First-principles data

Task: estimate the DFT (PBEsol) result for rock-salt strontium monotelluride (+0.8% isotropic strain within the (001) plane) (remark: doubtful).
Answer: conduction-band effective mass 0.34 m₀

Task: estimate the GLLB-SC result for TiPdSn [F-43m] (on the lattice of HfPdSn).
Answer: conduction-band effective mass 0.79 m₀

Q: What does DFT (PBE) give for delafossite copper scandium oxide [#166]?
A: The conduction-band effective mass is 0.70 m₀.

When GaP (F-43m) is measured, the electron mass is 0.25 m_e (n-type, cyclotron mass, B along [100], pulsed-field cyclotron resonance).
Q: What does r2SCAN+SOC give for zinc-blende GaP [F-43m]?
A: The conduction-band effective mass is 0.32 m₀.

Task: estimate the GLLB-SC result for BeCdSSe [#156] (-2.25% isotropic strain within the (0001) plane).
Answer: conduction-band effective mass 0.19 m₀

Task: estimate the DFT-LDA result for GaBAsSb [#160].
Answer: conduction-band effective mass 0.29 m₀

Task: estimate the DFT (PBE) result for Ga2AlAs2Sb [#119].
Answer: conduction-band effective mass 0.04 m₀

Q: What does DFT (PBEsol) give for antifluorite dipotassium telluride?
A: The conduction-band effective mass is 0.29 m₀.

Experimentally, unstrained ZnS (P63mc) has an electron mass of 0.28 m_e (experimental value quoted from Madelung's 1992 compilation).
Q: What does vdW-DF give for 2H-zinc(II) sulfide (uniaxial strain ε = -2% along [0001])?
A: The conduction-band effective mass is 0.17 m₀.

Task: estimate the PBEsol+D3(BJ) result for CaMg2Sb2 [#164].
Answer: conduction-band effective mass 0.30 m₀

Q: What does DFT (PBEsol) give for cubic perovskite CsHgF3 (5 GPa)?
A: The conduction-band effective mass is 0.32 m₀.

Task: estimate the r2SCAN+D3(BJ) result for rutile germanium oxide (1.5 GPa).
Answer: conduction-band effective mass 0.26 m₀

In the lab, SiO2 (amorphous) shows an electron mass of 0.5 m_e (film, tunnelling effective mass, thermally grown thin oxide, Fowler-Nordheim tunnelling).
Q: What does r2SCAN meta-GGA give for beta-cristobalite silicon dioxide [#122]?
A: The conduction-band effective mass is 0.55 m₀.

Task: estimate the DFT (PBEsol) result for CdPbS2 [#115].
Answer: conduction-band effective mass 0.35 m₀

Task: estimate the DFT (PBE) result for rock-salt barium sulphide [#225] (+0.75% isotropic strain within the (111) plane).
Answer: conduction-band effective mass 0.43 m₀

Q: What does PBEsol+D3(BJ) give for zinc silicon nitride (ZnSiN2) [#160]?
A: The conduction-band effective mass is 0.22 m₀.